HSE06@PBE run on zirconium(IV) sulfide (No. 29), [100] axis strained uniaxially by +0.75% finished: calculated E_g (direct) = 2.223 eV
PBE+U run on HfSnSi2O8 (Pmmm) finished: calculated E_g (direct) = 2.029 eV
HSE06@PBE run on 10H-silicon carbide (No. 156) finished: calculated E_g (direct) = 4.180 eV [experiment: SiC (3C, F-43m): smallest direct gap = 6.0 eV (298 K)]
PBE0@PBE run on InGaN2 (No. 31), under biaxial strain of -2% in the (001) plane finished: calculated E_g (direct) = 2.010 eV [experiment: In0.5Ga0.5N (alloy, wurtzite, P63mc): band gap = 1.75 eV (film, 295 K, optical absorption)]
HSE06@PBE run on In3Ga4AlSe8 (No. 156) finished: calculated E_g (direct) = 1.296 eV
HSE06@PBE run on BiSbTe3 (No. 26) finished: calculated E_g (direct) = 0.714 eV
GGA-PBE run on AlIn3As4 (No. 215) (remark: doubtful: the gap is so narrow that the bands may be crossed or inverted) finished: calculated E_g (direct) = 0.028 eV
B3LYP run on HfGeO4 (P-4m2) finished: calculated E_g (direct) = 2.659 eV
LDA run on KLaO2 (No. 166), under biaxial strain of +2.4% in the (10-10) plane finished: calculated E_g (direct) = 3.541 eV
r²SCAN run on Sn2SeO3 (No. 166) finished: calculated E_g (direct) = 2.159 eV
HSE run on α-germanium monotelluride (No. 160), under biaxial strain of -1.6% in the (10-10) plane finished: calculated E_g (direct) = 0.619 eV
GGA-PBE run on carbon dioxide (No. 154) finished: calculated E_g (direct) = 6.296 eV
HSE06@PBE run on Cd2MgS2Se (No. 44) finished: calculated E_g (direct) = 2.495 eV
HSE run on Mg3ZnS4 (Cmmm) finished: calculated E_g (direct) = 2.506 eV
HSE06@PBE run on GaAlSb2 (No. 26), sheared by +3.6% between the [100] and [010] axes finished: calculated E_g (direct) = 0.843 eV
WC run on Ga4PAs3 (I-42m) finished: calculated E_g (direct) = 0.643 eV [experiment: Ga4PAs3 (alloy, F-43m): band gap = 1.72 eV (film, photoluminescence)]